Simulation summary

| Formula | Symmetry | System | measured | Theory | Remark | Result |
|---|---|---|---|---|---|---|
| HfPt4S4Se6 | Cm | sheet, 1 layer | - | optB88-vdW | - | ionization energy 5.35 eV |
| Pd3Se2Te8Ti2 | P3m1 | neutral Te on the Pd site (Te_Pd) (site 3 of 3), 45-atom supercell | - | r2SCAN+D3(BJ) | - | mean outward shift of the defect site's first shell of neighbours 0.248 Å; largest shift of a host atom 0.271 Å |
| In3Pd2 | P-3m1 | Pb-for-In substitution (Pb_In) (6-fold site), 5.56% Pb doping | - | DFT-PBEsol | - | density of states within about 0.4 eV of the Fermi level 0.294 states/eV per atom |
| diamond cubic silicon | - | - | band gap 1.12 eV (diamond cubic, 300 K, absorptance spectroscopy with Tauc analysis) | DFT (LDA) | - | calculated widest gap near the Fermi level 0.490 eV; calculated gap between filled and empty levels 0.490 eV |
| AgVF6 | P42/mcm | - | - | hybrid DFT (HSE06) | - | calculated widest gap near the Fermi level 2.505 eV; calculated gap between filled and empty levels 2.505 eV |
| Ni5Ta(100) | Cmmm | 9.0 Å slab | - | vdW-DF3-opt1 | - | calculated band gap 0.00 eV |
| RuVW(100) | P4/nmm | 4.5 Å slab | - | optB88-vdW | - | net magnetic moment 0.17 μB/atom |
| NbNiSi2Zr(100) | C2/m | 8.7 Å slab | - | PET-OMat-S (machine-learned potential) | - | surface energy 2.35 J/m2 |
| K2MgZrSeS3 | Pm | - | - | PET-MAD-S 1.6 (machine-learned potential) | - | shear modulus (Hill average) 29.87 GPa; Young's modulus (Hill average) 74.23 GPa; highest zone-centre vibration of the computed cell 319.3 cm⁻¹; energy of mixing from K2MgZrS4 and K2MgZrSe4 in the P2/m structure 1.224 meV/atom; Poisson's ratio (Hill average) 0.243; longitudinal speed of sound in a polycrystal 5.228 km/s |
| Ge2HfZr(010) | Pmc21 | 10.7 Å slab | - | DFT (r2SCAN) | - | density of states within about 0.2 eV of the Fermi level 0.678 states/eV per atom |
| Pd2P | Cmc21 | - | - | DFT-PBEsol | - | density of states within about 0.4 eV of the Fermi level 0.339 states/eV per atom |
| Pd3Te2 | R32 | (0001) surface, 5.3 Å film | - | PET-OMat-S (machine-learned potential) | - | surface energy 0.77 J/m2 |
| Nb14SnTa | P4/mmm | neutral missing Nb atom (V_Nb) (site 2 of 5), 32-atom supercell | - | HSEsol | - | density of states within about 0.4 eV of the Fermi level 0.836 states/eV per atom |
| RhCo3Ni2 | P3m1 | (11-20) surface, 3.8 Å film | - | DFT-PBEsol | - | density of states within about 0.2 eV of the Fermi level 1.460 states/eV per atom; spin polarisation near the Fermi level -59.32 %; largest spin moment on one atom 1.994 μB |
| Ba2WO3F4 | Cc | Cl substituting for F (site 3 of 4), 1 in 16 | - | DFT (r2SCAN) | doubtful: the cell isn't fully relaxed | substitution energy 2.27 eV |
| Al2Mo3Ti3 | R32 | - | - | DFT-PBEsol | - | formation energy -0.27 eV/atom |
| C2LaNaO6 | Pmc21 | B-for-C substitution (B_C) (site 1 of 2), substituted fraction x = 1/8 | - | OFR2 | - | largest spin moment on one atom 0.083 μB |
| Pd5Au2Sb | I4/mmm | (100) surface, 4.1 Å film | - | DFT (r2SCAN) | - | surface energy 1.34 J/m2 |
| AgAlCdTe3(010) | Cm | 8.9 Å slab | - | HISS+SOC | - | calculated smallest direct gap 2.483 eV |
| N2SSnY4 | P-6m2 | - | - | hybrid DFT (HSE06) | - | density of states within about 0.4 eV of the Fermi level 0.283 states/eV per atom |
| AlBaSnZn2(100) | I4mm | 11.5 Å slab | - | HSE12+SOC | - | work function 3.52 eV |
| BiCuP2Se6 | R-3 | 2D sheet, 2-layer-thick film | - | HSE06+D3 | - | cleavage energy 0.25 J/m2 |
| CsRbH2Br2Cl2 | C2 | - | - | DFT-PBEsol | - | volume 29.9 Å³/atom |
| InGaAl3N5 | Cm | Si substituting for Al (site 2 of 3), 1 in 9 | - | hybrid DFT (HSE06) | - | calculated widest gap near the Fermi level 2.818 eV; calculated gap between filled and empty levels 0.000 eV |
| RhPd5 | Cmmm | (100) surface, 7.7 Å film | - | DFT (r2SCAN) | - | work function 5.10 eV |
| BC2V6 | R-3 | - | - | SCAN | - | density of states within about 0.4 eV of the Fermi level 0.672 states/eV per atom |
| AgAlPd5 | P1 | - | - | DFT-PBEsol | - | formation energy -0.36 eV/atom |
| Fe5Co2Ni | I4/mmm | neutral Co vacancy, 32-atom cell | - | DFT-PBEsol | - | density of states within about 0.4 eV of the Fermi level 0.892 states/eV per atom; spin polarisation near the Fermi level -52.47 %; net spin moment of the cell 67.69 μB; largest spin moment on one atom 2.763 μB |
| Ag3Se3Sr | R-3 | Bi-for-Ag substitution (Bi_Ag), substituted fraction x = 1/12 | - | TASK | - | density of states within about 0.4 eV of the Fermi level 0.437 states/eV per atom |
| Mo4Ta4W3 | C2/m | - | - | PET-OMAD-S (machine-learned potential) | - | lowest optical phonon at the zone centre (negative if imaginary) 54.47 cm⁻¹ |
| Hg2S7SeZn6 | Pm | pair in the far arrangement | - | TM | doubtful: it includes the strain energy of another functional's geometry | interaction energy of the pair (negative for attraction) -0.004 eV |
| 6R-tantalum diselenide | R3m | Mg-for-Ta substitution (Mg_Ta) (site 1 of 2), substituted fraction x = 1/8 | - | rVV10 | - | substitution energy 0.09 eV |